Calculations on Na2AuAs (Cmcm) with r2SCAN meta-GGA yield a volume per atom of 22.3 Å³ per atom.
Calculations on Bi2NaPb (Cmm2, No. 35) with r2SCAN meta-GGA yield a volume per atom of 30.8 Å³ per atom.
With r2SCAN meta-GGA, we obtain for Mo3O36OsSc17 (P1, No. 1) a volume per atom of 11.3 Å³ per atom.
Calculations on Ir2MnTa (I4/mmm, No. 139) with r2SCAN meta-GGA yield a volume per atom of 15.1 Å³ per atom.
Calculations on MoTiV2 (Immm, No. 71) with r2SCAN+rVV10 yield a volume per atom of 14.7 Å³ per atom.
With r2SCAN meta-GGA, we obtain for Mg32Rh31Si32Y (Cm, No. 8) a volume per atom of 15.5 Å³ per atom.
Calculations on BaBiSn2 (P4/mmm, No. 123) with r2SCAN+rVV10 yield a volume per atom of 31.2 Å³ per atom.
Experimentally, BaCF2MnO3 (P63/m) has a volume of 12.95 Å³/atom (diffraction). Calculations on BaCF2MnO3 (P63/m, No. 176) with r2SCAN+U yield a volume per atom of 12.9 Å³ per atom.
Calculations on AsGaTe2 (R-3m, No. 166) with r2SCAN+rVV10 yield a volume per atom of 25.6 Å³ per atom.
With r2SCANh, we obtain for Zn12W11SeO48 (C2) a volume per atom of 10.8 Å³ per atom.
With r2SCAN+rVV10, we obtain for NaReO4 (I41/a) a volume per atom of 13.3 Å³ per atom.
When Cu2S4SiZn (Pmn21) is measured, the volume is 18.26 Å³/atom (296 K, diffraction). Calculations on stannite-type Cu2S4SiZn with r2SCAN meta-GGA yield a volume per atom of 17.9 Å³ per atom.
With r2SCAN meta-GGA, we obtain for Cu2S2SiTe2Zn (Fmm2, No. 42) a volume per atom of 22.0 Å³ per atom.
With r2SCAN+rVV10, we obtain for AcAgBi2 (P4/nmm, No. 129) a volume per atom of 30.0 Å³ per atom.
Experimentally, K2In2Sb3 (P21/c) has a volume of 34.58 Å³/atom (diffraction). Calculations on K2In2Sb3 (P21/c) with r2SCAN+rVV10 yield a volume per atom of 34.7 Å³ per atom.
Calculations on YTiP (P4/nmm) with r2SCAN+rVV10 yield a volume per atom of 18.8 Å³ per atom.
With r2SCAN meta-GGA, we obtain for Ga3Mg3Ni (C2/m, No. 12) a volume per atom of 17.8 Å³ per atom.
With HSEsol, we obtain for Cs12GaHg12Sb11Se36 (Cm, No. 8) a volume per atom of 31.6 Å³ per atom.
With r2SCAN meta-GGA, we obtain for B8LuRh8Sc (P-4m2, No. 115) a volume per atom of 11.3 Å³ per atom.
With r2SCAN meta-GGA, we obtain for Ir11Sc20 (Amm2, No. 38) (without spin polarization) a volume per atom of 19.7 Å³ per atom.
Calculations on AuRhTe4 (P2/m, No. 10) with r2SCAN+rVV10 yield a volume per atom of 26.5 Å³ per atom.
With r2SCAN meta-GGA, we obtain for Hf5IrSb2 (I4/mcm, No. 140) a volume per atom of 20.9 Å³ per atom.
With r2SCAN+U, we obtain for AgV2O6 (P-1) a volume per atom of 11.6 Å³ per atom.
Calculations on Cu3Au-type Ni3Pt with r2SCAN meta-GGA yield a volume per atom of 11.9 Å³ per atom.
With r2SCAN meta-GGA, we obtain for Li18O36ReTa17 (Amm2, No. 38) a volume per atom of 9.5 Å³ per atom.
With r2SCAN meta-GGA, we obtain for weberite-type Gd3NbO7 (Cmcm, No. 63) a volume per atom of 13.7 Å³ per atom.
With HSE06 hybrid DFT, we obtain for Ba7Ge8MgO24 (P1, No. 1) a volume per atom of 17.0 Å³ per atom.
Calculations on AlMn3Nb2 (P63/mmc, No. 194) with r2SCAN meta-GGA yield a volume per atom of 14.8 Å³ per atom.
With r2SCAN meta-GGA, we obtain for Ti2SiN (P63/mmc) a volume per atom of 12.2 Å³ per atom.
Experimentally, Sb2Se3 (Pnma) has a volume of 27.09 Å³/atom (diffraction). Calculations on rhombohedral Sb2Se3 (R-3m) with r2SCAN+D4 yield a volume per atom of 27.4 Å³ per atom.
With r2SCAN+D4, we obtain for P7S16SbSe8Zn8 (Cm, No. 8) a volume per atom of 21.4 Å³ per atom.
With HSE06 hybrid DFT, we obtain for Ba2ZnGe2O7 (P-421m) a volume per atom of 16.3 Å³ per atom.